Calculated properties

[HSE06] BeSiO3 in Ibca: theoretical smallest direct band-gap energy Eg,dir = 7.60 eV, ρ = 2.61 g/cc, formation energy with respect to competing phases = 39 meV per atom
[r2SCAN+U+rVV10] KVBr3 in R-3c: theoretical smallest direct band-gap energy Eg,dir = 2.83 eV
[HSE06] NbIBr3 in C2/m: theoretical smallest direct band-gap energy Eg,dir = 1.85 eV
[r2SCAN] Ba2SrMoO6 in C2/m: theoretical smallest direct band-gap energy Eg,dir = 2.70 eV
[HSE06] NbXeBr5 in P-1: theoretical smallest direct band-gap energy Eg,dir = 2.65 eV
[HSE06] NaScW2O8 in C2/c: theoretical smallest direct band-gap energy Eg,dir = 4.76 eV
[HSE06] CuAuI2 in P-42m: theoretical smallest direct band-gap energy Eg,dir = 2.76 eV
[HSE06] PtGa2I8 in C2/m: theoretical smallest direct band-gap energy Eg,dir = 2.62 eV
[r2SCANh] NiGaF6 in P-1: theoretical smallest direct band-gap energy Eg,dir = 2.23 eV, ρ = 4.60 g/cc
[HSE06] TlSeO4 in R32: theoretical smallest direct band-gap energy Eg,dir = 3.88 eV, ρ = 5.58 g/cc, formation energy with respect to competing phases = 20 meV per atom
[r2SCANh] Sr2TiO4 in P21/c: theoretical smallest direct band-gap energy Eg,dir = 5.78 eV, theoretical band-gap energy (incl. SOC) = 5.74 eV, ρ = 4.42 g/cc, formation energy with respect to competing phases = 38 meV per atom [experiment: Sr2TiO4 (I4/mmm): density = 4.7 g/cm³; Sr2TiO4 (Ruddlesden-Popper n=1 layered perovskite, tetragonal, I4/mmm): band gap = 3.33 eV (powder, UV-Vis diffuse reflectance)]
[r2SCAN+U] Hf2Mo2I5Cl9 in P1: theoretical smallest direct band-gap energy Eg,dir = 2.65 eV